First-principles data

Crystal	Symmetry	System	Method	Remark	Result	expt.
VCu2LiSe3S	Cm	-	PET-OMat-S (machine-learned potential)	-	bulk modulus 22 GPa	-
LiNbO3-type magnesium metasilicate	-	at 4.5 GPa	PET-OMat-S (machine-learned potential)	-	volume 8.5 Å³/atom	MgSiO3 (Pbca) at ambient pressure: volume 10.41 Å³/atom (diffraction)
ZnZrF6 (zinc hexafluorozirconate)	R-3	uniaxial [0001] strain of +1.6%	GGA-PBEsol	-	lattice constant a 5.642 Å; lattice constant c 14.17 Å; density 3.451 g/cm³; mean distance to the nearest neighbour 2.010 Å; shortest distance from Zr to its first shell of neighbours 2.008 Å; longest distance from Zr to its first shell of neighbours 2.008 Å	-
Bi4Te4SeS	P2/m	-	DD-RSH-CAM	-	calculated band gap 0.59 eV	-
RhMgNaH6	F-43m	-	GGA-PBEsol	-	static permittivity 14.5	-
ordered ZnTe0.5Se0.5	Cm	-	r2SCAN meta-GGA	-	longitudinal speed of sound in a polycrystal 2.673 km/s; transverse speed of sound in a polycrystal 1.212 km/s; elastic Debye temperature 130.5 K	-
IrPtNiAl3	P4mm	-	GGA-PBEsol	-	density of states within about 0.2 eV of the Fermi level 0.312 states/eV per atom; shear modulus (Hill average) 75.78 GPa; Young's modulus (Hill average) 202.5 GPa; elastic constant C11 287.8 GPa; elastic constant C12 149.2 GPa; elastic constant C13 187.3 GPa	-
ordered In0.5Al0.5S	Cm	-	DFT-LDA	-	mean electron mass 0.19 m_e	-
Mg2ZnSSe2	Imm2	-	HISS+SOC	-	calculated smallest direct gap 3.701 eV	-
ZrNiCu2O4	P2/m	-	r2SCAN meta-GGA	without LO-TO splitting	top optical phonon 709 cm-1	-
Sb2ScAlO6	R3m	-	HSE06 hybrid DFT	-	calculated band gap 4.42 eV	-
Bi2Sr2O2S3	C2/m	-	optB86b-vdW	doubtful: it includes the strain energy of another functional's geometry	energy of formation -1.73 eV/atom	-
Al3Hg3Sb3SO2	Cm	-	AM05	-	mean electron mass 0.21 m_e	-
Ba3SrCa2S6	Cm	-	GGA-PBEsol	-	longitudinal speed of sound in a polycrystal 4.855 km/s; transverse speed of sound in a polycrystal 2.784 km/s; elastic Debye temperature 304.7 K	-
TlNa2KCl4	P2/m	-	GGA-PBEsol	-	mean electronic relative permittivity 3.020; long-wavelength refractive index (mean over directions) 1.738	-
BiCaBS4	C2/m	-	GGA-PBEsol	-	hole mass (harmonic mean over directions) 0.604 m_e; highest zone-centre vibration of the computed cell 883.2 cm⁻¹	-